First-principles data

Ag2CuPb (space group Pmn21) | PET-OMAD-S (machine-learned potential) (remark: without LO-TO splitting) | highest Γ-point phonon frequency 170 cm-1
AgCuAl2 (space group P2/m), -1.2% biaxial strain parallel to (001) | EAM (force field) (remark: doubtful: it relaxed to a cell whose proportions differ from the given one's by over 8%; without LO-TO splitting) | highest Γ-point phonon frequency 317 cm-1
K2PdCl4 (space group P4/mmm), -0.75% biaxial strain in the (001) plane | GGA-PBEsol (remark: without LO-TO splitting) | highest Γ-point phonon frequency 337 cm-1; vs expt.: unstrained K2PdCl4 (P4/mmm): highest zone-centre phonon = 332 cm⁻¹ (powder, far-infrared spectrum)
MoSeTe (space group P-6m2) | LDA (remark: without LO-TO splitting) | highest Γ-point phonon frequency 342 cm-1
Ga2TeS (space group R-3m) | PET-OMat-S (machine-learned potential) (remark: without LO-TO splitting) | highest Γ-point phonon frequency 141 cm-1
rhenium tetraboride (space group Immm) | MACE-MPA-0 (machine-learned potential) (remark: without LO-TO splitting) | highest Γ-point phonon frequency 706 cm-1
RbKAl2Cl8 (space group Cmmm) | SevenNet-0 (machine-learned potential) (remark: without LO-TO splitting) | highest Γ-point phonon frequency 441 cm-1
fluorite calcium difluoride, +1% biaxial strain parallel to (001) | GGA-PBEsol (remark: without LO-TO splitting) | highest Γ-point phonon frequency 322 cm-1; vs expt.: unstrained CaF2 (fluorite, Fm-3m): highest zone-centre phonon = 320 cm⁻¹ (Raman spectroscopy)